hexagonal WC (space group P-6m2), on the lattice of WN by DFT (PBEsol) → K0 448 GPa [experiment: WC (P-6m2): bulk modulus 411.8 GPa (powder, synchrotron XRD in a diamond anvil cell to 50 GPa)]